Calculated properties

r2SCAN run on Ni3Sn (P63/mmc) finished: ρ(300 K) = 11.6 uOhm cm; vs experiment: resistivity = 6.5 μΩ cm (single crystal, 300 K, resistivity with current along c)
PBEsol run on Ba1 In2 Sb1 (P4mm) finished: ρ(300 K) = 50.2 uOhm cm
PBEsol run on Ba2 O6 Ta1 Zr1 (Fm-3m) finished: ρ(300 K) = 15.0 uOhm cm
PBEsol run on B2 Ta1 W2 (P4/mbm) finished: ρ(300 K) = 31.0 uOhm cm
PBEsol run on Ti1 Zn1 (P4/mmm) finished: ρ(300 K) = 18.9 uOhm cm
PBEsol run on Mo4 Pt3 Rh1 (Cmm2) finished: ρ(300 K) = 13.5 uOhm cm
PBEsol run on Ag1 N1 Pt1 Sr2 (P4/mmm) finished: ρ(300 K) = 10.1 uOhm cm
PBEsol run on Cu1 Ge1 Si1 Ta1 (P4/nmm), fixed HfCuGeSi cell finished: ρ(300 K) = 54.7 uOhm cm
r2SCAN run on Ga1 O2 Pd1 (R-3m) finished: ρ(300 K) = 5.6 uOhm cm
r2SCAN run on Ag2 Ge1 Pt1 Sr1 (I4mm) finished: ρ(300 K) = 24.1 uOhm cm
r2SCAN run on Mg6AgZn (I4/mmm) finished: ρ(300 K) = 7.4 uOhm cm
r2SCAN run on Al1 B8 Ta3 (P6/mmm) finished: ρ(300 K) = 15.7 uOhm cm
r2SCAN run on Nb6 Ru1 Sn1 (Pm-3) finished: ρ(300 K) = 68.8 uOhm cm
r2SCAN run on Ta2SiGe3 (Cm) finished: ρ(300 K) = 10.8 uOhm cm; vs experiment: TaGe1.5Si0.5 (alloy, P6222): resistivity = 46 μΩ cm (298 K)
r2SCAN run on YVB4 (P6/mmm) finished: ρ(300 K) = 11.4 uOhm cm
PBEsol run on Au1 Cu1 Mg1 Pd1 (Pmmm), fixed MgPtPdAu cell finished: ρ(300 K) = 5.0 uOhm cm